DFT results

Compound; Symmetry; Case; Functional; Remark; Result; lab value
rhombohedral Ga3Al4P6As; R3m; Ge substitutional on Ga (Ge_Ga) (next to 4 P), 1 in 9; M11; -; "calculated max. energy gap near EF 1.656 eV; calculated energy separation between the highest filled and lowest empty states 0.000 eV"; -
tetragonal Rb2PoBr6; I4/m; neutral vacant Po site (Vac_Po), 36-atom cell; CAM-B3LYP; doubtful; calculated max. energy gap near EF 2.394 eV; -
tetragonal CaRuO4; I41/amd; Mg substitutional on Ca (Mg_Ca), 1 in 6; HSEsol; -; "calculated max. energy gap near EF 2.232 eV; calculated energy separation between the highest filled and lowest empty states 2.232 eV; total spin magnetic moment of the cell 0.000 μ_B; maximum local spin moment 0.913 μ_B"; -
WAlO4; C2/m; Sb substituting for Al, 1 in 8; HSE12s; -; "calculated max. energy gap near EF 1.095 eV; calculated energy separation between the highest filled and lowest empty states 0.768 eV"; -
In6ReO12; R-3; neutral H interstitial, 38-atom cell; DFT (r2SCAN); -; "calculated max. energy gap near EF 1.750 eV; calculated energy separation between the highest filled and lowest empty states 0.454 eV"; -
triclinic In3Ga5P2As6; P1; Si substitutional on In (Si_In) (site 3 of 3), 1 in 6; DFT (r2SCAN); -; "calculated max. energy gap near EF 0.556 eV; calculated energy separation between the highest filled and lowest empty states 0.000 eV"; -
HfZrSn2S8; C2/m; -; hybrid DFT (HSE06); -; "calculated max. energy gap near EF 1.185 eV; calculated energy separation between the highest filled and lowest empty states 1.185 eV"; -
triclinic Cs3CuF6; P-1; -; DD-r2SCANH; doubtful; calculated max. energy gap near EF 6.833 eV; -
orthorhombic Zn2TiO4; Imma; neutral vacant Ti site (Vac_Ti), 28-atom cell; DD-RSH-CAM; doubtful; calculated max. energy gap near EF 0.995 eV; undoped Zn2TiO4 (cubic inverse spinel, Fd-3m): optical gap = 3.44 eV (direct Tauc plot, phase assigned within multiphase powder, diffuse reflectance Tauc plot)
rhombohedral MgMnC2O6; R-3; S substitutional on O (S_O), 1 in 18; B3LYP; -; "calculated max. energy gap near EF 4.374 eV; calculated energy separation between the highest filled and lowest empty states 4.374 eV; total spin magnetic moment of the cell 15 μ_B; maximum local spin moment 4.607 μ_B"; -
chalcopyrite CdGeAs2; I-42d; N substituting for As, 1 in 16; PBE0; -; "calculated max. energy gap near EF 0.957 eV; calculated energy separation between the highest filled and lowest empty states 0.957 eV"; undoped CdGeAs2 (chalcopyrite, I-42d): band gap = 0.53 eV (298 K)
monoclinic ZnAs2; -; In substitutional on Zn (In_Zn) (site 2 of 2), 1 in 16; hybrid DFT (HSE06); -; "calculated max. energy gap near EF 0.807 eV; calculated energy separation between the highest filled and lowest empty states 0.000 eV"; undoped ZnAs2 (P21/c): band gap = 0.92 eV
orthorhombic SnSi7Ge8; Amm2; neutral antisite Sn on the Si sublattice (Sn_Si) (site 3 of 4), 48-atom cell; hybrid DFT (HSE06); -; "calculated max. energy gap near EF 0.983 eV; calculated energy separation between the highest filled and lowest empty states 0.983 eV"; -
CuInSiTe4; I-4; -; hybrid DFT (HSE06); -; "calculated max. energy gap near EF 1.898 eV; calculated energy separation between the highest filled and lowest empty states 1.898 eV"; -
hexagonal La3MnAlS7; P63; Lu substitutional on La (Lu_La), 1 in 6; hybrid DFT (HSE06); not the ground state; "calculated max. energy gap near EF 2.681 eV; calculated energy separation between the highest filled and lowest empty states 2.681 eV; total spin magnetic moment of the cell 10 μ_B; maximum local spin moment 4.487 μ_B"; -
tetragonal Ge7Si; P-4m2; -; DFT-LDA; -; "calculated max. energy gap near EF 0.207 eV; calculated energy separation between the highest filled and lowest empty states 0.207 eV"; -
monoclinic Cd5ZnS6; Pm; -; DD-RSH-CAM; -; "calculated max. energy gap near EF 2.767 eV; calculated energy separation between the highest filled and lowest empty states 2.767 eV"; -
triclinic In7AlSb8; P1; -; hybrid DFT (HSE06); -; "calculated max. energy gap near EF 0.487 eV; calculated energy separation between the highest filled and lowest empty states 0.487 eV"; -
hexagonal W2MoSe2Te4; P-6m2; neutral antisite Se on the Mo sublattice (Se_Mo), 36-atom cell; hybrid DFT (HSE06); -; "calculated max. energy gap near EF 0.347 eV; calculated energy separation between the highest filled and lowest empty states 0.195 eV; total spin magnetic moment of the cell 0.000 μ_B; maximum local spin moment 0.007 μ_B"; -
hexagonal LaPO4; -; -; DFT-LDA; -; "calculated max. energy gap near EF 5.258 eV; calculated energy separation between the highest filled and lowest empty states 5.258 eV"; LaPO4 (P21/c): band gap = 8.7 eV
monoclinic Cs4Au2HCl; P2/m; -; PBEsol+D3(BJ); -; "calculated max. energy gap near EF 2.021 eV; calculated energy separation between the highest filled and lowest empty states 2.021 eV"; -
cubic SrTiO3; Pm-3m; -; evGW0@PBEsol; -; "calculated max. energy gap near EF 4.047 eV; calculated energy separation between the highest filled and lowest empty states 4.047 eV"; band gap = 3.2 eV (cubic perovskite)
NbS3-I; P-1; Ti substituting for Nb (site 2 of 2), 1 in 8; r2SCAN+D3(BJ); -; "calculated max. energy gap near EF 0.308 eV; calculated energy separation between the highest filled and lowest empty states 0.000 eV"; undoped NbS3 (P-1): band gap = 1.0 eV (photoconduction edge)
monoclinic SiO2; C2; Sb substitutional on Si (Sb_Si) (site 4 of 4), 12.5% Sb; hybrid DFT (HSE06); -; "calculated max. energy gap near EF 3.261 eV; calculated energy separation between the highest filled and lowest empty states 2.084 eV; total spin magnetic moment of the cell 1 μ_B; maximum local spin moment 0.382 μ_B"; undoped SiO2 (amorphous, fused silica): band gap = 9.0 eV (298 K)
cubic Sn6SiO8; F-43m; Bi substitutional on Sn (Bi_Sn), 16.7% Bi; DD-r2SCANH; doubtful; calculated max. energy gap near EF 1.031 eV; -
tetragonal PbTiO3; P4mm; Se substitutional on Pb (Se_Pb), 1 in 6; hybrid DFT (HSE06); doubtful; calculated max. energy gap near EF 1.816 eV; -
trigonal SnP2O6F2; P-3; Si substitutional on P (Si_P), 1 in 6; r2SCAN+D3(BJ); -; "calculated max. energy gap near EF 4.953 eV; calculated energy separation between the highest filled and lowest empty states 0.389 eV"; -
trigonal MgHgZnS3; P3m1; -; hybrid DFT (HSE06); -; "calculated max. energy gap near EF 1.940 eV; calculated energy separation between the highest filled and lowest empty states 1.940 eV"; -
Ba2LaRuO6; R-3; -; ωB97X; not the ground state; "calculated max. energy gap near EF 7.410 eV; calculated energy separation between the highest filled and lowest empty states 7.410 eV; maximum local spin moment 2.274 μ_B"; Ba2LaRuO6 (P-1): ordered moment = 1.96 μB (powder, for Ru, neutron diffraction)
monoclinic Ga2AlN3; Pm; Hg substitutional on Al (Hg_Al) (site 2 of 2), 1 in 8; hybrid DFT (HSE06); -; "calculated max. energy gap near EF 2.909 eV; calculated energy separation between the highest filled and lowest empty states 0.000 eV"; Ga2AlN3 (alloy, P63mc): band gap = 4.09 eV (film, photoluminescence peak)
monoclinic Ca2LaRuO6; Pc; -; DFT (PBEsol); not the ground state; "calculated max. energy gap near EF 0.322 eV; calculated energy separation between the highest filled and lowest empty states 0.322 eV"; -
orthorhombic Bi2SiO5; Cmc21; Ge substitutional on Bi (Ge_Bi), 1 in 8; hybrid DFT (HSE06); -; "calculated max. energy gap near EF 2.134 eV; calculated energy separation between the highest filled and lowest empty states 2.134 eV; total spin magnetic moment of the cell 1 μ_B; maximum local spin moment 0.182 μ_B"; -